Simulation summary

Formula & Symmetry & Case & Theory & Computed minimum vertical band gap [eV] & measured \\
\hline
Bi2Mg2Ca & P-3m1 & biaxial ε∥ = +0.5%, (0001) plane & HSE06@PBE & 1.098 & - \\
AlGaO3 & Cm & biaxial ε∥ = -1%, (100) plane & revPBE+D3(BJ) & 3.200 & AlGaO3 (alloy, R-3c): band gap 6.45 eV (film, XPS energy-loss onset) \\